* hexagonal close-packed Al, (0001) plane strained biaxially by -1.6%: GGA-PBE (remark: without LO-TO splitting) ω_max(Γ) 308 1/cm
* InN: r²SCAN (remark: without LO-TO splitting) ω_max(Γ) 571 1/cm [experiment: InN (F-43m): highest zone-centre phonon = 457 cm⁻¹ (film, Raman scattering)]